Calculated properties

| compound | symmetry | experiment | method | remark | result |
|---|---|---|---|---|---|
| rhombohedral Ga4InP3As2 | No. 160 | - | MACE-MPA-0+D3(BJ) (machine-learned potential) | - | c44 30.27 GPa |
| LaCuPb | P63/mmc | - | PBE | - | heat of formation -0.4 eV per atom |
| tetragonal LiTaO3 (lithium tantalate) | No. 127 | LiTaO3 (R3c): volume 10.57 Å³/atom (293 K, diffraction) | AM05 | - | average volume per atom 11 Å3/atom |
| trigonal GeBi2Sb2Te7 | No. 156 | - | HSE06@PBE | doubtful: the step to a band edge, which was taken from another method's bands, may not hold here | theoretical band gap 0.5 eV |